* orthorhombic In4P3Sb (space group Amm2, #38), +0.75% (100) biaxial strain: DFT-PBEsol mean atomic volume 27.8 Å^3/atom
* tetragonal Ni2YbSi2 (space group I4/mmm, #139), +0.75% (100) biaxial strain: MACE-MPA-0 (machine-learned potential) mean atomic volume 15.4 Å^3/atom
* monoclinic NbOCl2Br (space group C2/m, #12): PET-OMAD-S+D3(BJ) (machine-learned potential) mean atomic volume 22.3 Å^3/atom
* trigonal Cu3O (space group P-31m, #162), at 12 gigapascals: r2SCAN-L mean atomic volume 10.3 Å^3/atom
* Pb3GeSn2 (space group P3m1): PET-OMAD-S (machine-learned potential) mean atomic volume 35.9 Å^3/atom
* monoclinic ZrHf3Sb2 (space group C2/m, #12): hybrid DFT (HSE06) mean atomic volume 22.0 Å^3/atom
* orthorhombic TaW2 (space group Cmcm, #63): hybrid DFT (HSE06) mean atomic volume 16.4 Å^3/atom
* tetragonal Al4As2PSb (space group I-4, #82): GFN1-xTB (tight binding) mean atomic volume 22.3 Å^3/atom
* tetragonal In2ScBa (space group P4/mmm, #123): PET-OMAD-S (machine-learned potential) mean atomic volume 28.0 Å^3/atom
* AuGaTe2 (space group I-42d): rev-vdW-DF2 mean atomic volume 30.5 Å^3/atom
* orthorhombic Ga3AgSc2 (space group Pmm2, #25): DFT-PBEsol mean atomic volume 17.5 Å^3/atom
* trigonal Nb2TaS2Se4 (space group P3m1, #156): r2SCAN+rVV10 mean atomic volume 21.3 Å^3/atom
* IrPtSn4 (space group P4/mmm), -1.6% biaxial strain in the (001) plane: SG4 mean atomic volume 21.3 Å^3/atom
* monoclinic PtS2O8 (space group C2/m, #12): MACE-MPA-0+D3(BJ) (machine-learned potential) mean atomic volume 13.9 Å^3/atom
* BeAl2Se4 (space group I-4): DFT (r2SCAN) mean atomic volume 22.4 Å^3/atom
* orthorhombic Zn3VNb2Ti6 (space group Cmmm, #65): DFT (r2SCAN) mean atomic volume 16.1 Å^3/atom
* A15 Mo3Si: DFT (r2SCAN) mean atomic volume 14.6 Å^3/atom [experiment: volume 14.58 Å³/atom (diffraction)]
* tetragonal Bi2CdCaCs2 (space group P-4m2, #115): PET-OMAD-S (machine-learned potential) mean atomic volume 39.7 Å^3/atom
* Ge4Si3C (space group P3m1): GFN1-xTB (tight binding) mean atomic volume 20.8 Å^3/atom
* GaAl2As3 (space group I-4m2), +2.4% biaxial strain in the (110) plane: DFT (LDA) mean atomic volume 22.9 Å^3/atom
* Ga5BSb6 (space group Pmm2): DFT-PBEsol mean atomic volume 26.5 Å^3/atom
* rhombohedral Pb2Sc3 (space group R-3m, #166): r2SCAN-L mean atomic volume 26.7 Å^3/atom
* kesterite SnZnCu2Se4 (space group I-4, #82), uniaxial strain ε = -2% along [001]: PET-OMAD-S (machine-learned potential) mean atomic volume 22.5 Å^3/atom [experiment: unstrained SnZnCu2Se4 (I-42m): volume 22.93 Å³/atom (diffraction)]
* NiAs-type PtSn (space group P63/mmc), +0.8% biaxial strain in the (11-20) plane: WC mean atomic volume 20.5 Å^3/atom [experiment: unstrained PtSn (P63/mmc): volume 19.78 Å³/atom (diffraction)]
* Pd2AuInSn (space group P3m1): DFT-PBEsol mean atomic volume 18.9 Å^3/atom
* Ga2Al2BAs5 (space group R3m), +1.5% biaxial strain in the (10-10) plane: hybrid DFT (HSE06) mean atomic volume 21.5 Å^3/atom
* rhombohedral Cd5SSe3Te (space group R3m, #160), at 2 gigapascals: DFT (r2SCAN) mean atomic volume 28.3 Å^3/atom
* orthorhombic Ni5Mg (space group Cmmm, #65): EAM (force field) mean atomic volume 13.2 Å^3/atom
* monoclinic Sn2S3Se (space group C2/m, #12): rVV10 mean atomic volume 25.0 Å^3/atom
* tetragonal V2WTaGe2 (space group P4mm, #99): DFT (r2SCAN) mean atomic volume 14.8 Å^3/atom
* cubic Mg2Si (space group Fm-3m, #225), uniaxial strain ε = +2% along [111]: hybrid DFT (HSE06) mean atomic volume 21.4 Å^3/atom [experiment: unstrained Mg2Si (Fm-3m): volume 21.22 Å³/atom (diffraction)]
* Ir2PdIn2Ga (space group I4mm): DFT-PBEsol mean atomic volume 15.8 Å^3/atom